## AlBiF₆ [Fm3̄m]
DFT-r2SCAN results
electronic permittivity: 2.12
lowest optical vibration at Γ: -49 cm⁻¹
highest vibration at Γ, with the longitudinal shift: 686 cm⁻¹

## N₂O₃Ti₃ [Cmcm]
PBEsol, of the electrons alone, at long wavelengths results
refractive index: 2.942
birefringence: 0.515

## Ge₆Ru₇Sc₄ [Im3̄m]
PET-OMAD, quasi-harmonic to first order, on a structure that the potential relaxed and DFT didn't results
thermal expansion along c at 300 K by a learned potential: 9.2 10⁻⁶/K

## GeIn₂O₆Zn [R3]
DFT-HSE06 results
theoretical band gap: 3.1 eV

## CdCl₂O₂Pb₂ [C2/m]
r2SCAN+rVV10 results
net moment: 0.0 μB/atom

## AuCN [R3m]
HSE06, on the structure from r2SCAN, of the electrons alone, at long wavelengths results
birefringence in HSE06: 0.585
refractive index in HSE06: 1.879

## AlCaHSi [P3m1]
DFT-r2SCAN results
remark: without LO-TO splitting
top optical phonon: 1312 cm-1

## NaCl-type AsDy
DFT-r2SCAN results
remark: 4f moments left out
net moment: 0.0 μB/atom

## pyrite CuTe₂
isotropic Eliashberg theory in PBEsol results
superconducting temperature by isotropic Eliashberg theory: 1.0 K
measured: superconducting temperature 1.3 K (roughly, by transport and specific heat, on a single crystal)

## CaP₄Si₂Sr [I4̄]
DFT-r2SCAN results
volume: 22 Å³/atom

## Li₂MgSnTe₄ [Pmn2₁]
r2SCAN+rVV10 results
volume: 32 Å³/atom

## Ge₂Mg₃Pt₃Sn [I4̄m2]
DFT-r2SCAN results
width of the hyperbolic range of photon energy: 0.00 eV
chroma C*: 35
lightness L*: 90
redness a*: -6
yellowness b*: 34
least plasma energy over polarisations: 6.02 eV